rock-salt CrN in Fm-3m by LAK -> Cr spin moment 2.41 Bohr magnetons; vs measured: ordered moment 2.4 μB (for Cr, in the orthorhombic phase below the Néel point, by neutron diffraction)
hexagonal CrH in P63/mmc by OFR2 -> Cr spin moment 0.00 Bohr magnetons